## hexagonal Laves phase NbFe2, +2% biaxial strain in the (0001) plane
WC results
magnetic moment: 0.8 μ_B/atom

## Sc2SrSnO6 [R3]
r2SCAN meta-GGA results
calculated smallest direct gap: 3.791 eV

## VW2 intermetallic [Fmmm], +1.6% biaxial strain in the (001) plane, other dimensions held
r2SCAN meta-GGA results
density of states within about 0.2 eV of the Fermi energy: 0.559 states/eV per atom
Fermi velocity averaged over the Fermi surface: 6.007 10⁵ m/s

## SrCaF4 [R-3m], +3% biaxial strain in the (0001) plane, other dimensions held
B3LYP results
calculated smallest direct gap: 9.223 eV

## Ga5BP6 [Cm]
DFT (PBEsol) results
frequency of the lowest Γ-point optical mode (negative values denote imaginary frequencies): 86.58 cm-1
ε∞ (isotropic average): 10.93

## 4H-SiC, +1% biaxial strain in the (0001) plane
PET-OMat-S (machine-learned potential) results
frequency of the lowest Γ-point optical mode (negative values denote imaginary frequencies): 191.9 cm-1

## Ge2Sn5C5 [P3m1]
rev-vdW-DF2 results
density of states within about 0.4 eV of the Fermi energy: 0.314 states/eV per atom

## ordered TaS0.5Se1.5 [Cm]
PET-OMAD-S (machine-learned potential) results
remark: doubtful: it includes the strain energy of another functional's geometry
heat of formation: -0.9 eV per atom

## La4MgOS6 [P63mc], +2% uniaxial strain along [0001]
r2SCAN meta-GGA results
remark: doubtful
effective mass of electrons: 1.97 m0

## titanium tantalum silicide (TiTaSi4) [Amm2]
DFT (PBEsol) results
volume per atom: 14 A^3/atom

## orthorhombic La2Ti2O7 [Cmc21], -3.6% uniaxial strain along [010]
DFT (PBEsol) results
length of lattice vector a: 3.926 Å
b lattice parameter: 24.52 Å
c-axis lattice parameter: 5.567 Å
volumetric mass density: 6.018 g/cc
⟨dNN⟩: 1.965 Å
smallest first-neighbour distance of oxygen: 1.777 Å
experiment: unstrained La2Ti2O7 (P21): density 5.6 g/cm³

## gold lead phosphide (Au4PbP10) [R3m]
PET-MAD-S 1.6 (machine-learned potential) results
remark: without LO-TO splitting
highest-frequency Γ mode without LO–TO splitting: 460 cm-1

## ordered W0.25Mo0.75Te2 [Imm2], +4.5% shear strain between [001] and [010]
rev-vdW-DF2 results
⟨dNN⟩: 2.728 Å
smallest first-neighbour distance of tellurium: 2.726 Å
first-shell Te bond distance (max.): 2.738 Å

## PtNiAl2 [P21], +1.6% biaxial strain in the (010) plane, other dimensions held
DFT (PBE) results
calculated bandgap: 0.0 eV

## titanium tin sulfide (TiSnS4) [P3m1], +2% biaxial strain in the (0001) plane, other dimensions held
MACE-MPA-0+D3(BJ) (machine-learned potential) results
strain energy Es: 8.626 meV atom⁻¹
mean biaxial stress (tension positive): 3.184 GPa

## bcc Mo
DFT (PBEsol) results
volume per atom: 15 A^3/atom
experiment: volume 15.57 Å³/atom (diffraction)